Q: What does GGA-PBE give for NiCoGeSi(010) surface (Pmc21) (17.7 Å thin film)?
A: The WF is 4.31 eV.

Q: What does GGA-PBE give for the (110) surface of WMoSi4 (P4/mmm) (9.0 Å film)?
A: The WF is 4.27 eV.

Q: What does GGA-PBE give for the (010) surface of CoAuSi2 (Pmc21) (12.0 Å film)?
A: The WF is 4.35 eV.

Q: What does GGA-PBEsol give for CuFe(110) surface (P4/mmm) (8.7 Å thin film)?
A: The WF is 4.56 eV.

Q: What does LDA give for aluminium diboride(11-20) surface (P6/mmm) (10.5 Å thin film)?
A: The WF is 4.94 eV.

Q: What does LDA give for CrAgTe2(11-20) surface (R3m) (8.2 Å thin film)?
A: The WF is 5.02 eV.

Q: What does LDA give for NiTiGe(100) surface (Pnma) (12.2 Å thin film)?
A: The WF is 3.22 eV.

Task: estimate the GGA-PBEsol result for the (100) surface of NbAs2 (C2/m) (12.2 Å film).
Answer: WF 4.69 eV

Task: estimate the rev-vdW-DF2 result for monoclinic tungsten diphosphide(100) surface (11.2 Å thin film).
Answer: WF 4.90 eV

Task: estimate the r²SCAN+SOC result for W2VN3(010) surface (Amm2) (5.7 Å thin film).
Answer: WF 4.57 eV

Task: estimate the GGA-PBEsol result for IrSi2(111) surface (Fm-3m) (13.1 Å thin film).
Answer: WF 4.97 eV

Q: What does WC give for the (001) surface of TaW2 (Fmmm) (20.3 Å film)?
A: The WF is 4.59 eV.

Task: estimate the GGA-PBE result for iron monosulfide(001) surface (Pnma) (11.1 Å thin film) (remark: doubtful).
Answer: WF 5.16 eV

Q: What does rev-vdW-DF2 give for a sheet of PbGeCTe (R3m) (3L) (remark: doubtful)?
A: The WF is 3.52 eV.

Q: What does GGA-PBE give for the (100) surface of TaMnSi4 (C2/m) (11.7 Å film)?
A: The WF is 4.60 eV.

Q: What does GGA-PBE give for NiZrSi2(100) surface (Pmn21) (9.6 Å thin film)?
A: The WF is 4.04 eV.

Task: estimate the r²SCAN result for WTaN2(11-20) surface (P3m1) (4.5 Å thin film).
Answer: WF 3.35 eV

Q: What does GGA-PBEsol give for a (10-10) film of In2BiTe3 (about 8 Å thick ({211} on the underlying cubic axes))?
A: The WF is 4.18 eV.

Q: What does GGA-PBE give for MoWN(110) surface (I41md) (7.5 Å thin film)?
A: The WF is 4.23 eV.

Task: estimate the rSCAN result for a (11-20) film of strontium digermanide (ca. 8 Å thick).
Answer: WF 3.70 eV

Task: estimate the LDA result for a sheet of Sn3TaSe8 (C2/m) (2L).
Answer: WF 5.67 eV

Q: What does RPBE give for TaSi3C4(11-20) surface (P3m1) (4.7 Å thin film)?
A: The WF is 4.45 eV.

Task: estimate the LDA result for a sheet of 2H-niobium(IV) selenide (2L).
Answer: WF 5.84 eV
Experiment gives NbSe2 (P63/mmc) a work function of 5.9 eV.

Q: What does GGA-PBEsol give for a (001) film of elemental tantalum (about 13 Å thick, with indium in place of the outermost tantalum)?
A: The WF is 3.76 eV.